Computed values

Within PET-MAD-S 1.6 (machine-learned potential), D022-TiGa$_3$ in I4/mmm is found to have a lowest optical-branch frequency at the BZ center (negative for an imaginary mode) of 87.91 1/cm.

trigonal lithium metaniobate was studied in HSE06@PBE, where its calculated band gap equals 5.46 eV. As measured, it has a band gap of 3.88 eV (UV absorption edge).